Simulation summary

We ran DFT (r2SCAN) on MoAl5 (R-3c) and found that its crystallographic density D_x is 4.215 g/cm3, its avg. NN distance r_NN is 2.711 Å, its a-axis length is 4.904 Å, its lattice constant c is 26.20 Å and its minimum nearest-neighbour distance for Mo is 2.712 Å. Experiment gives it a = 4.951, c = 26.23 Å (diffraction). Experiment gives MoAl5 (phase not stated) a density of 3.981 g/cm³ (X-ray).
We ran DFT (r2SCAN) on V2WC2 (vanadium tungsten carbide) (Cmc21) and found that its crystallographic density D_x is 9.970 g/cm3, its avg. NN distance r_NN is 2.037 Å, its a-axis length is 2.978 Å, its b-axis length is 9.599 Å, its lattice constant c is 7.218 Å and its mean distance d_avg of the 4 nearest atoms from the W site is 2.194 Å.
We ran HSE06+D3 on CBr3F3Si (C2/m) and found that its crystallographic density D_x is 2.770 g/cm3, its avg. NN distance r_NN is 1.733 Å, its a-axis length is 12.26 Å, its b-axis length is 9.920 Å, its lattice constant c is 6.666 Å and its lattice angle β of the conventional cell is 95.09 °.
We ran DFT (r2SCAN) on MgLaNi2Sn2 intermetallic (P-3m1) and found that its crystallographic density D_x is 6.968 g/cm3, its avg. NN distance r_NN is 2.724 Å, its a-axis length is 4.365 Å, its lattice constant c is 7.483 Å and its mean distance d_avg of the 4 nearest atoms from the Sn site is 2.611 Å.
We ran DFT (PBEsol) on Sr2PbO4 (strontium lead oxide) (Cmce) and found that its crystallographic density D_x is 6.598 g/cm3, its avg. NN distance r_NN is 2.218 Å, its a-axis length is 5.908 Å, its b-axis length is 12.41 Å, its lattice constant c is 6.131 Å and its mean distance d_avg of the 6 nearest atoms from the Pb site is 2.166 Å.
When ZnIn2O4 (Cmcm) is calculated with DFT (r2SCAN), the crystallographic density D_x is 7.249 g/cm3, the avg. NN distance r_NN is 2.134 Å, the a-axis length is 3.084 Å, the b-axis length is 10.30 Å, the lattice constant c is 10.36 Å and the mean distance d_avg of the 6 nearest atoms from the In site is 2.186 Å.
We ran DFT (r2SCAN) on CdAgAsS4 (I-4) and found that its crystallographic density D_x is 3.959 g/cm3, its avg. NN distance r_NN is 2.285 Å, its a-axis length is 6.021 Å, its lattice constant c is 9.799 Å and its mean distance d_avg of the 4 nearest atoms from the As site is 2.182 Å.
We ran DFT (PBEsol) on Li3VO4 (lithium vanadium oxide) (C2/m) and found that its crystallographic density D_x is 3.435 g/cm3, its avg. NN distance r_NN is 1.912 Å, its a-axis length is 9.554 Å, its b-axis length is 2.853 Å, its lattice constant c is 4.936 Å and its lattice angle β of the conventional cell is 102.7 °.
When SnTa2Si3C6 (P1) is calculated with DFT (r2SCAN), the crystallographic density D_x is 6.861 g/cm3, the avg. NN distance r_NN is 1.788 Å, the a-axis length is 5.712 Å, the b-axis length is 5.737 Å, the lattice constant c is 5.827 Å and the mean distance d_avg of the 3 nearest atoms from the Ta site is 2.113 Å.
When ordered HfSe1.25S0.75 (Pm) (Pm ordered phase, 50% dissimilar pairs) is calculated with HSE06+D3, the crystallographic density D_x is 6.701 g/cm3, the avg. NN distance r_NN is 2.585 Å, the a-axis length is 6.390 Å, the b-axis length is 3.690 Å, the lattice constant c is 12.88 Å and the lattice angle β of the conventional cell is 100.4 °.
When CaCuOS (P4/nmm) is calculated with DFT (r2SCAN), the crystallographic density D_x is 3.438 g/cm3, the avg. NN distance r_NN is 2.245 Å, the a-axis length is 3.697 Å, the lattice constant c is 10.72 Å and the mean distance d_avg of the 5 nearest atoms from the S site is 2.569 Å.
We ran hybrid DFT (HSE06) on MgHg2ZnTe4 (magnesium mercury zinc telluride) (Pmm2) and found that its crystallographic density D_x is 6.251 g/cm3, its avg. NN distance r_NN is 2.739 Å, its a-axis length is 4.548 Å, its b-axis length is 9.125 Å, its lattice constant c is 6.410 Å and its mean distance d_avg of the 4 nearest atoms from the Hg site is 2.834 Å.
We ran DFT (r2SCAN) on Sb2S3 (R-3c) and found that its crystallographic density D_x is 4.015 g/cm3, its avg. NN distance r_NN is 2.561 Å, its a-axis length is 7.557 Å, its lattice constant c is 17.04 Å and its mean distance d_avg of the 4 nearest atoms from the S site is 2.820 Å. In the lab, Sb2S3 (black, Pnma) shows a density of 4.6 g/cm³ (298 K).
We ran DFT (PBEsol) on Mn13CoIr2 (P4/mmm) (remark: doubtful) and found that its crystallographic density D_x is 10.71 g/cm3, its avg. NN distance r_NN is 2.477 Å, its a-axis length is 5.052 Å, its lattice constant c is 7.035 Å and its average Mn-site bond length (first coordination sphere) is 2.613 Å.
We ran DFT (PBEsol) on CoNi4Fe3 intermetallic (Cmm2) and found that its crystallographic density D_x is 8.947 g/cm3, its avg. NN distance r_NN is 2.432 Å, its a-axis length is 4.916 Å, its b-axis length is 6.980 Å, its lattice constant c is 4.989 Å and its mean distance d_avg of the 12 nearest atoms from the Fe site is 2.480 Å.
We ran DFT (r2SCAN) on HgCu2SiO4 (Pmn21) and found that its crystallographic density D_x is 7.260 g/cm3, its avg. NN distance r_NN is 1.805 Å, its a-axis length is 6.488 Å, its b-axis length is 5.174 Å, its lattice constant c is 5.720 Å and its mean distance d_avg of the 4 nearest atoms from the O site is 2.059 Å.
When HgPbF6 (mercury lead fluoride) (P-3) is calculated with DFT (PBEsol), the crystallographic density D_x is 5.504 g/cm3, the avg. NN distance r_NN is 2.114 Å, the a-axis length is 5.993 Å, the lattice constant c is 15.18 Å and the mean distance d_avg of the 6 nearest atoms from the Hg site is 2.176 Å.
We ran DFT (PBEsol) on RuFeO3 (ruthenium iron oxide) (R3c) and found that its crystallographic density D_x is 6.980 g/cm3, its avg. NN distance r_NN is 1.944 Å, its a-axis length is 4.826 Å, its lattice constant c is 14.50 Å and its mean distance d_avg of the 6 nearest atoms from the Ru site is 2.021 Å.
We ran DFT (r2SCAN) on Pt2NiRu3 intermetallic (R3m) and found that its crystallographic density D_x is 12.77 g/cm3, its avg. NN distance r_NN is 2.477 Å, its a-axis length is 3.777 Å, its lattice constant c is 23.74 Å and its average Ru-site bond length (first coordination sphere) is 2.775 Å.
When InGa3PBi3 (Pmm2) is calculated with DFT (r2SCAN), the crystallographic density D_x is 6.779 g/cm3, the avg. NN distance r_NN is 2.608 Å, the a-axis length is 4.363 Å, the b-axis length is 8.879 Å, the lattice constant c is 6.209 Å and the mean distance d_avg of the 4 nearest atoms from the Bi site is 2.786 Å.
When DyCu2Pb intermetallic (Fm-3m) is calculated with DFT (PBEsol), the crystallographic density D_x is 11.26 g/cm3, the avg. NN distance r_NN is 2.876 Å, the a-axis length is 6.642 Å and the mean distance d_avg of the 8 nearest atoms from the Cu site is 2.876 Å.
We ran DFT (r2SCAN) on Y2Zr2S7 (yttrium zirconium sulfide) (Fd-3m) and found that its crystallographic density D_x is 3.751 g/cm3, its avg. NN distance r_NN is 2.599 Å, its a-axis length is 12.75 Å and its mean distance d_avg of the 8 nearest atoms from the Y site is 2.958 Å.
We ran DFT (r2SCAN) on TaPdAg intermetallic (I4mm) and found that its crystallographic density D_x is 13.32 g/cm3, its avg. NN distance r_NN is 2.767 Å, its a-axis length is 3.375 Å, its lattice constant c is 8.648 Å and its mean distance d_avg of the 10 nearest atoms from the Ta site is 2.810 Å.
When Sc4N (scandium nitride) (Cmce) is calculated with DFT (r2SCAN), the crystallographic density D_x is 3.240 g/cm3, the avg. NN distance r_NN is 2.232 Å, the a-axis length is 6.435 Å, the b-axis length is 11.54 Å, the lattice constant c is 5.352 Å and the mean distance d_avg of the 6 nearest atoms from the N site is 2.240 Å.